Benchmark for CuCr2S4 (Fd-3m)

### Lattice constant a
| source | value | notes |
|---|---|---|
| expt. | 9.82 Å | spinel |
| expt. | 9.822 Å | spinel, X-ray diffraction |
| PBE | 9.846 Å | calculated |
| PBEsol | 9.684 Å | calculated |

### Volume
| source | value | notes |
|---|---|---|
| expt. | 16.88 Å³/atom | diffraction |
| SevenNet-0 (machine-learned potential) | 17.08 Å³/atom | calculated |
| PBE | 17.04 Å³/atom | calculated |
| MACE-MPA-0 (machine-learned potential) | 17.32 Å³/atom | calculated |
| r2SCAN | 17 Å³/atom | calculated |
| PBEsol | 16.22 Å³/atom | calculated |

### Net moment
| source | value | notes |
|---|---|---|
| expt. | 0.657 μB | saturation moment per atom, spinel, 4.5 K |
| expt. | 0.654 μB | saturation moment per atom, spinel, 4 K |
| revPBE | 0.722 μB/atom | calculated |
| r2SCAN | 0.73 μB/atom | calculated |
| LDA | 0.715 μB/atom | calculated |
| PBE | 0.722 μB/atom | calculated |
| PBEsol | 0.719 μB/atom | calculated |

### Band gap
| source | value | notes |
|---|---|---|
| expt. | 0 eV | spinel, metallic, no gap |
| r2SCAN | 0.00 eV | calculated |
| HSE06 | 0.00 eV | calculated |
| LDA | 0.00 eV | calculated |
| PBE | 0.00 eV | calculated |
| revPBE | 0.00 eV | calculated |
| PBEsol | 0.00 eV | calculated |